formula; symmetry; system; observed; method; remark; result
ordered CdTe0.25Se0.75; Pm-3m; -; -; DFT (PBE); doubtful: it includes the strain energy of another functional's geometry; formation energy referenced to the Fm-3m phases of CdTe and CdSe 27.66 meV/atom
CsBC7; Amm2; -; -; DFT (PBEsol); -; "lattice constant a 5.937 angstrom; cell length b 5.054 angstrom; c 8.757 angstrom"
In3Ga3P2As4; C222; -; -; MACE-MPA-0 (machine-learned potential); -; "isotropic shear modulus μ (Hill approximation) 27.29 GPa; modulus of elasticity (Hill average) 71.19 GPa; polycrystalline Poisson's ratio ν (Hill average) 0.304; empirically estimated Vickers hardness 4.121 GPa; aggregate compressional wave velocity VP 4.436 km/s; polycrystalline transverse sound velocity 2.353 km/s"
AlB2-type ScB2; -; (11-20) face, 9.4 Å slab; work function 5 eV (single crystal, (11-20) face, synchrotron X-ray photoemission); DFT (PBEsol); -; electron work function 3.78 eV
Pb2Si4C5Ge; Pm; -; -; DFT (PBE); -; "crystal density 6.237 g/cm3; average nearest-neighbor distance 1.981 angstrom; lattice constant a 6.079 angstrom; cell length b 3.307 angstrom; c 8.737 angstrom; angle β between the conventional lattice vectors a and c 91.76 deg"
MoSeS; P-3m1; freestanding sheet, 4-layer; -; HSE06@PBE; -; conduction band minimum below the vacuum level 4.33 eV
B1 PbS; -; (0 0 1) face, 5.9 Å slab; bulk PbS (rocksalt, Fm-3m): smallest direct gap 0.41 eV (300 K); DFT (LDA); -; theoretical minimum direct band gap 1.553 eV
ordered BaSi1.5Ge0.5; Imm2; (0 1 0) face, 4.7 Å slab; -; PET-OMAD-S (machine-learned potential); -; E_surf 0.64 J/m²
orthorhombic PtSi; Pnma; (010) surface, 9.0 Å film; PtSi (Pnma): work function 5.4 eV (300 K); optB88-vdW; -; electron work function 5.20 eV
WN; P63mc; neutral C in an interstitial position (C_i), 36-atom supercell, W-rich conditions; -; DFT (PBEsol); -; formation energy 1.43 eV
NiAl2; -; (001)-cut slab, film thickness ca. 12 Å, Miller indices {001} in the underlying tetragonal lattice, Sn substitution at the outermost Al positions; -; DFT (PBE); -; "average nearest-neighbor distance 2.605 angstrom; distance between the outermost atomic planes 11.60 angstrom; separation between a replacement atom and the closest atom in the rest of the thin film 2.929 angstrom"
rammelsbergite (NiAs2); -; -; volume 16.29 Å³/atom (diffraction); DFT (PBE); -; mean atomic volume 16.9 Å³ per atom
rock-salt CaO; Fm-3m; (001) surface, 19.4 Å film; CaO (Fm-3m): electron affinity 0.8 eV (approximate); DFT (LDA); -; conduction band minimum below the vacuum level 1.07 eV
PbCdSSe; P63mc; -; -; DFT (r2SCAN); -; reciprocal of the direction-averaged inverse hole effective mass 1.083 m0
HfSSe; Cm; freestanding sheet, 2-layer; -; PET-OMat-S+D3(BJ) (machine-learned potential); -; cleavage energy Ecl 0.42 J/m²
KAlF4; -; (100)-cut slab, approximately 7 Å thick, indexed in the unit cell of the ordered structure; -; HSEsol; -; E_vac − E_VBM 10.74 eV